First-principles data

Pb<sub>2</sub>NCl (space group R-3m); r2SCAN+rVV10; density of states within about 0.2 eV of the Fermi level: 0.089 states/eV per atom
niobium dioxide, isolated sheet; rSCAN; density of states within about 0.2 eV of the Fermi level: 0.724 states/eV per atom
C15 HfV<sub>2</sub>, biaxially strained by -1% in the (001) plane; GGA-PBEsol; density of states within about 0.2 eV of the Fermi level: 2.085 states/eV per atom; energy relative to the unstrained cell: 0.141 meV/atom; mean in-plane stress, positive in tension: -0.266 GPa
La<sub>2</sub>TiBiO<sub>6</sub> (space group P4/mmm); LDA (remark: doubtful); density of states within about 0.2 eV of the Fermi level: 0.542 states/eV per atom
TaNbC<sub>2</sub> (space group R-3m), +2.25% (0001) biaxial strain, out-of-plane dimension fixed; GGA-PBE; density of states within about 0.2 eV of the Fermi level: 0.341 states/eV per atom; mean Fermi velocity: 7.275 10⁵ m/s
MgIn<sub>2</sub>Si<sub>2</sub> (space group P4mm); GGA-PBEsol; density of states within about 0.2 eV of the Fermi level: 0.336 states/eV per atom
strontium cobalt tungstate (space group Fm-3m); GGA-PBEsol; density of states within about 0.2 eV of the Fermi level: 0.423 states/eV per atom; spin polarisation near the Fermi level: -97.49 %; largest spin moment on one atom: 2.580 μB [lab value: Sr2CoWO6 (P21/c): ordered moment = 2.35 μB (powder, for Co, 4 K, neutron diffraction)]
ZrSnSe<sub>4</sub> (space group Cmmm), under 1.5 GPa pressure; GGA-PBEsol; density of states within about 0.2 eV of the Fermi level: 0.182 states/eV per atom
RuCoGeAl (space group P4mm); optB88-vdW; density of states within about 0.2 eV of the Fermi level: 0.406 states/eV per atom; mean Fermi velocity: 3.749 10⁵ m/s; spin polarisation near the Fermi level: 3.10 %; largest spin moment on one atom: 0.378 μB
Ta<sub>2</sub>Nb<sub>3</sub>N<sub>5</sub> (space group P-6m2); r²SCAN (remark: doubtful); density of states within about 0.2 eV of the Fermi level: 0.042 states/eV per atom
TiTaW<sub>6</sub> (space group Pmmm), biaxially strained by +1.6% in the (001) plane; WC; density of states within about 0.2 eV of the Fermi level: 0.525 states/eV per atom
bismuth ferrite (space group R3c), biaxially strained by -1% in the (0001) plane; LDA (remark: not the ground state); density of states within about 0.2 eV of the Fermi level: 0.606 states/eV per atom; spin polarisation near the Fermi level: -63.65 %; largest spin moment on one atom: 2.633 μB [lab value: unstrained BiFeO3 (R3c): ordered moment = 3.8 μB (for Fe, approximate)]